DFT-PBE predicts that a monoclinic silver(I) carbonate(001) slab (9.8 Å thick) has an electron affinity of 5.00 eV.

DFT-PBE gives the (100) surface of Sr2ZrTiO6 (I4/m) (5.6 Å film) an electron affinity of 1.69 eV.

LDA+U predicts that an ultrathin sheet of CrVO₂Cl₂ (Pmm2, no. 25) (3L) (remark: doubtful) has an electron affinity of 5.53 eV.

HSEsol gives the (110) surface of rock-salt NaCl (Fm-3m) (4.0 Å film) an electron affinity of 1.71 eV. As measured, NaCl (Fm-3m) has an electron affinity of 0.5 eV (single crystal, from Ag vacuum threshold minus Ag contact barrier, internal photoemission threshold).

HSE06@PBE gives the (100) facet of stishovite (silicon dioxide) (6.3 Å thick) an electron affinity of 3.62 eV. When SiO2 (phase not stated) is measured, the electron affinity is 0.9 eV.

rev-vdW-DF2 predicts that an ultrathin sheet of MoWSe₄ (Pmmn, no. 59) (layer number N = 1) has an electron affinity of 3.91 eV.

PBE0@PBE gives the (100) surface of SnGeO4 (P-421m) (9.2 Å film) an electron affinity of 5.72 eV.

DFT (LDA) gives a TiKPBr(112̄0) slab (R3m, no. 160) (5.7 Å thick) (remark: doubtful: the cells may differ in a second way, such as a distortion that only some of them made, so their differences needn't come from the stated change) an electron affinity of 3.42 eV.

DFT-PBE gives a HgCdSTe(112̄0) slab (P3m1, no. 156) (8.7 Å thick) an electron affinity of 4.34 eV.

DFT (LDA) predicts that a CuPt-ordered Ga₂PAs(112̄0) slab (R3m, no. 160) (8.0 Å thick) has an electron affinity of 4.23 eV.

DFT (LDA) predicts that an ultrathin sheet of GaInSe₂ (P3̄m1, no. 164) (3L) (remark: doubtful) has an electron affinity of 5.03 eV.

revPBE predicts that an ultrathin sheet of Ge₂TeSe has an electron affinity of 3.24 eV.

DFT-r2SCAN predicts that an ultrathin sheet of PtTe₂ (platinum ditelluride) has an electron affinity of 4.07 eV.

DFT-PBEsol gives a NbGaC₂(101̄0) slab (P6₃mc, no. 186) (8.9 Å thick) an electron affinity of 2.96 eV.

DFT-PBE predicts that a LaSbTe(100) slab (P4/nmm, no. 129) (8.8 Å thick) has an electron affinity of 4.24 eV.

DFT-HSE06 predicts that an ultrathin sheet of BiScSb₂Se₃Te₃ (Pm, no. 6) (layer number N = 1) (remark: doubtful) has an electron affinity of 4.54 eV.

DFT-PBE gives the (10-10) surface of wurtzite GaN (P63mc) (5.5 Å film) an electron affinity of 3.74 eV. As measured, it has an electron affinity of 4.06 eV ((10-10) face, scanning tunnelling spectroscopy in vacuum).

DFT-PBEsol gives the (001) facet of oldhamite (calcium sulphide) (14.1 Å thick) an electron affinity of 2.59 eV.

HSE06@PBE gives a ZnBe₃STeSe₂(010) slab (Cm, no. 8) (15.2 Å thick) an electron affinity of 3.68 eV.

SCAN predicts that a B1 lead(II) selenide(001) slab (15.4 Å thick) has an electron affinity of 3.71 eV. When PbSe (Fm-3m) is measured, the electron affinity is 4.2 eV.

PBE0@PBE predicts that a sheet of MoWTe4 (C2/m) (4 layers) has an electron affinity of 3.25 eV.

HSE06@PBE predicts that the (110) surface of AgInTe2 (I-42d) (4.6 Å film) has an electron affinity of 3.69 eV.

revTPSS predicts that an ultrathin sheet of Sn₃ZrS₈ (C2/m, no. 12) (layer number N = 1) has an electron affinity of 5.83 eV.

r2SCAN+rVV10 gives an Al₃Ga₂Sb₅(100) slab (C2, no. 5) (9.7 Å thick) an electron affinity of 4.15 eV.

rev-vdW-DF2 gives an ultrathin sheet of r-boron nitride (3L) (remark: doubtful) an electron affinity of 1.54 eV. Experimentally, BN (cubic, F-43m) has an electron affinity of -0.3 eV.

DFT-PBEsol predicts that a TlCsClBr(110) slab (P4mm, no. 99) (6.9 Å thick) has an electron affinity of 1.68 eV.

rSCAN gives a CuPt-type GaInP₂(112̄0) slab (8.0 Å thick) an electron affinity of 3.98 eV.

AM05 predicts that substitutional chromium on the molybdenum site in a sheet of MoWO₄ (1 out of 6) (remark: doubtful) has an electron affinity of 5.57 eV.

DFT-HSE06 gives an ultrathin sheet of GeSSe (P3m1, no. 156) (3L) (remark: doubtful: the step to a band edge, which was taken from another method's bands, may not hold here) an electron affinity of 5.38 eV.

DFT-PBEsol predicts that a zinc blende magnesium selenide(110) slab (F4̄3m, no. 216) (6.3 Å thick) has an electron affinity of 3.36 eV.

rev-vdW-DF2 predicts that a sheet of SnGe3Se4 (P21/m) (1 layer) (remark: doubtful) has an electron affinity of 3.49 eV.

PBE+D3(BJ) gives a sheet of AgNO2 (Imm2) (2 layers) an electron affinity of 5.33 eV.